At the HSE06@PBE level, SnSiGeO$_6$ [P1] shows a calculated minimum vertical band gap of 4.938 eV.
According to HSEsol, a two-dimensional (2D) nanosheet of SnGeSe$_2$ has a calculated minimum vertical band gap of 1.686 eV.
According to DFT-r2SCAN, RbNbN2 [R-3m] has a calculated minimum vertical band gap of 1.545 eV.
According to GW (G0W0 from PBEsol), orthorhombic GeS [Pnma] has a calculated minimum vertical band gap of 1.525 eV. When GeS (Pnma) is measured, the smallest direct gap is 1.7 eV (single crystal, 20 K, photoreflectance).
At the GLLB-SC level, HgBaF$_4$ [R$\bar{3}$m] (with the lattice vectors of BaCdF$_4$) shows a calculated minimum vertical band gap of 5.215 eV.
At the DFT-PBEsol level, TaPb$_2$ScO$_6$ [Amm2] shows a calculated minimum vertical band gap of 2.736 eV.
According to GW (G0W0 from PBE), thortveitite-type Mg2As2O7 [C2/m] (+1.6% uniaxial strain along [100]) has a calculated minimum vertical band gap of 5.865 eV.
At the PBE+D3(BJ) level, MoW$_3$Se$_6$Te$_2$ [Pmm2] (+2% [001] uniaxial strain, lateral dimensions fixed) shows a calculated minimum vertical band gap of 0.837 eV.
According to DFT-r2SCAN, Zr$_2$LaCsO$_6$ [Amm2] (-3% [010] uniaxial strain, lateral dimensions fixed) has a calculated minimum vertical band gap of 3.746 eV.
At the DFT (LDA) level, Ge$_2$ZrTiO$_6$ [I4mm] (5 GPa) shows a calculated minimum vertical band gap of 2.290 eV.
According to DFT-PBE, GeSi$_3$ [P3m1] has a calculated minimum vertical band gap of 0.742 eV.
According to HSE06@PBE, GaCsTe$_2$ [C2/c] (-3% biaxial strain parallel to (010), zero out-of-plane strain) has a calculated minimum vertical band gap of 2.215 eV.